Formula  Symmetry  Case  Theory  Remark  Result  observed
ordered Si0.5Ge0.375Sn0.125  Amm2  at 4 GPa  GGA-PBEsol  -  atomic volume 21.7 Å³/atom  -
SiO2  I41/amd  +1% uniaxial strain along [100]  GGA-PBEsol  without LO-TO splitting  highest-frequency Γ mode without LO–TO splitting 1232 cm^-1  unstrained SiO2 (P42/mnm): highest zone-centre phonon = 966.2 cm⁻¹ (Raman)
intermetallic NbCo3NiAg  Cm  Cm configuration, 33% heteroatomic pairs  MACE-MPA-0 (machine-learned potential)  -  atomic volume 12.8 Å³/atom  -
AlCuSTe  Pmm2  -  vdW-DF-cx  doubtful: it includes the strain energy of another functional's geometry  total energy with respect to the I212121-ordered phase 8.769 meV per atom  -
B2 TiRu  Pm-3m  -  GGA-PBEsol  -  elastic constant C44 93.45 GPa; Poisson's ratio from the Hill-averaged bulk and shear moduli 0.286; polycrystalline longitudinal sound velocity 6.671 km/s; speed of sound (shear waves, polycrystal) 3.650 km/s; θ_D^el 501.3 K  -
NiPt3Te4  Fmmm  +3% biaxial strain in the (001) plane  HSE  -  near-Fermi-level density of states (DOS, window half-width ≈ 0.2 eV) 0.087 states/eV per atom  -
intermetallic YCo  Cmcm  [100] axis strained uniaxially by -3%  PET-OMAD-S (machine-learned potential)  -  atomic volume 19.0 Å³/atom  -
B7N5P2  R3m  +1.5% equibiaxial strain in (11-20), other strain components zero  GFN1-xTB (tight binding)  -  calculated minimum direct band gap 1.109 eV  -
NbCo2  P63/mmc  -1% uniaxial strain along [0001]  HSE  doubtful  E(ε) − E(0) 0.965 meV per atom; tension-positive uniaxial stress -2.040 GPa  -
PbZrS3  Pm-3m  -  r²SCAN  -  formation energy per atom -1.11 eV/atom  -
ordered Cd0.5Hg0.5S0.75Se0.25  Pm  (010)-plane biaxial strain: -2.25%  Stillinger-Weber (force field)  -  E(ε) − E(0) 9.546 meV per atom; mean biaxial stress (tension positive) -2.681 GPa  -
copper thallium selenide (Cu2TlSe2)  I4/mmm  -  GGA-PBEsol  -  near-Fermi-level density of states (DOS, window half-width ≈ 0.2 eV) 0.449 states/eV per atom  -
carbon dioxide (CO2)  R-3c  -  BLYP+D3  without LO-TO splitting  highest-frequency Γ mode without LO–TO splitting 2291 cm^-1  CO2 (alpha-CO2 (cubic), Pa-3): highest zone-centre phonon = 2344 cm⁻¹ (film, 65 K, infrared transmission spectroscopy)
Cl4Sb4Se3Te  P3m1  (0001)-plane biaxial strain: -1.6%  BEEF-vdW  -  m_h* (harmonic average over directions) 1.185 m0; E(ε) − E(0) 2.395 meV per atom; mean biaxial stress (tension positive) -0.730 GPa  -
strontium cadmium indium germanide (SrCd2InGe)  I4mm  -  PET-OMAD-S (machine-learned potential)  -  formation energy per atom -0.34 eV/atom  -
calcium palladium phosphide (CaPdP)  P6_3/mmc  +2% equibiaxial strain in (10-10), other strain components zero  vdW-DF-C09  -  near-Fermi-level density of states (DOS, window half-width ≈ 0.2 eV) 0.624 states/eV per atom  -